DFT results

Formula & Space group & Method & Energy of formation [eV per atom] & lab value \\
\hline
Ba$_{10}$CuK$_{4}$Nb$_{15}$O$_{50}$ & P2/m & DFT-r2SCAN & -3.00 & - \\
cesium potassium magnesium fluoride (Cs$_{3}$K$_{3}$Mg$_{5}$F$_{16}$) & I4mm & r²SCAN+rVV10 & -3.54 & - \\
gamma′-vanadium pentoxide & - & r²SCAN+rVV10 & -2.48 & V2O5 (Pmmn): formation enthalpy = -1551 kJ/mol (powder, 298 K, standard enthalpy quoted from the CRC Handbook) \\
copper aluminum telluride (Cu$_{24}$Al$_{7}$Te) & Pm$\bar{3}$m & DFT-r2SCAN & -0.12 & - \\
AgPdTe4 & P-3m1 & optB86b-vdW & -0.14 & - \\
In3AlS6 & R3 & DFT-r2SCAN & -0.85 & - \\
Ba$_{4}$Bi$_{2}$IrO$_{10}$Rh & P$\bar{1}$ & DFT-r2SCAN & -1.92 & - \\
sodium gallium selenide (NaGaSe$_{2}$) & I$\bar{4}$2d & r²SCAN+rVV10 & -1.00 & - \\
RhIr$_{6}$ intermetallic & R$\bar{3}$ & DFT-r2SCAN & -0.01 & - \\
aragonite-type lead carbonate & - & DFT-r2SCAN & -1.49 & formation enthalpy = -699.2 kJ/mol, or -1.449 eV/atom (cerussite, 298.15 K) \\
LiGaSi2O6 & C2/c & DFT-HSE06 & -2.59 & - \\
Li$_{2}$CO$_{3}$·H$_{2}$O & P2$_{1}$/c & r²SCAN+rVV10 & -1.71 & - \\
zinc tungsten nitride (ZnWN$_{2}$) & P6$_{3}$mc & DFT-r2SCAN & -0.42 & - \\
potassium copper vanadium selenide (K$_{2}$CuVSe$_{4}$) & Fddd & r²SCAN+rVV10 & -1.03 & - \\
CuP15 & P21/c & DFT-r2SCAN & -0.05 & - \\
cesium tantalum antimonide (CsTaSb$_{2}$) & I$\bar{4}$2d & HSE06+D3 & 0.29 & - \\
RhPd$_{2}$Au$_{3}$Be$_{4}$ intermetallic & Amm2 & DFT-r2SCAN & -0.37 & - \\
lithium indium tin bromide (Li$_{6}$InSn$_{8}$Br$_{24}$) & C2 & HSEsol & -1.03 & - \\
O$_{39}$SSr$_{16}$W$_{8}$ & P1 & DFT-r2SCAN & -2.90 & - \\
Ta5Au4C3 & P-3m1 & DFT-r2SCAN & -0.45 & - \\
CdIn$_{10}$Se$_{6}$SnTe$_{12}$ & P1 & r²SCAN+rVV10 & -0.46 & - \\
AcAl$_{3}$ intermetallic & P6$_{3}$/mmc & DFT-r2SCAN & -0.41 & - \\
B$_{2}$Hf$_{4}$InNPbTl & R3m & DFT-r2SCAN & -0.75 & - \\
RbK2Tl2In2I7 & I4/mmm & DFT-HSE06 & -1.06 & - \\
lithium zinc nitride (Li$_{17}$Zn$_{15}$N$_{16}$) & Cmm2 & DFT-r2SCAN & -0.37 & - \\
GaPSZn & R3m & r²SCAN+rVV10 & -0.72 & - \\
CuInS$_{2}$SeZr & Cmcm & DFT-r2SCAN & -1.05 & - \\
Fe8SnSe18 & Pnnm & r²SCAN+rVV10 & -0.28 & - \\
bismuth copper molybdenum oxide (BiCuMo$_{3}$O$_{12}$) & P2$_{1}$/c & DFT-r2SCAN & -1.72 & - \\
lutetium pyrosilicate & P2$_{1}$/c & DFT-r2SCAN & -3.48 & - \\
litidionite (CuKNaO$_{10}$Si$_{4}$) & - & DFT-r2SCAN & -2.61 & - \\
Mo$_{2}$S$_{4}$Se$_{2}$Si & Cmm2 & r²SCAN+rVV10 & -0.79 & - \\